monoclinic NaHZr₂O₅ in Cm / BLYP / calculated minimum vertical band gap 3.306 eV
rhombohedral ordered Al₀.₂₅Ga₀.₇₅As₀.₂₅P₀.₇₅ in R3m / HSEsol / calculated minimum vertical band gap 1.866 eV
TiSnS3Se in P3m1 / PBE+D2 (remark: doubtful: the gap is so narrow that the bands may be crossed or inverted) / calculated minimum vertical band gap 0.209 eV
LaBaPI2 in P-6m2, at 6 GPa / PBE0 / calculated minimum vertical band gap 1.641 eV
trigonal ordered CdS₀.₅Se₀.₅ in P3m1 / GGA-PBE / calculated minimum vertical band gap 0.602 eV
C in Fd-3m / LDA / calculated minimum vertical band gap 5.577 eV [expt.: smallest direct gap 7.12 eV (diamond, single crystal, 133 K, reflectance)]
petedunnite (CaZnSi₂O₆), sheared by +2.25% between the [100] and [010] axes / PBE0@PBE / calculated minimum vertical band gap 7.263 eV
tetragonal strontium hafnium oxide, uniaxial [100] strain of +0.75% / HSE06@PBE / calculated minimum vertical band gap 5.834 eV [expt.: SrHfO3 (Pnma): band gap 6.1 eV (film, spectroscopic ellipsometry)]
tin(II) oxide, two-dimensional crystal / HSE / calculated minimum vertical band gap 3.767 eV
tetragonal Pb₂TiSnO₆ in P4mm / HSE / calculated minimum vertical band gap 3.342 eV
trigonal lanthanum scandium oxide in P3m1 / HSEsol / calculated minimum vertical band gap 5.354 eV [expt.: LaScO3 (Pnma): band gap 6.0 eV (onset of optical conductivity)]
W3MoO12 in Pmmm / PBE0@PBE / calculated minimum vertical band gap 2.575 eV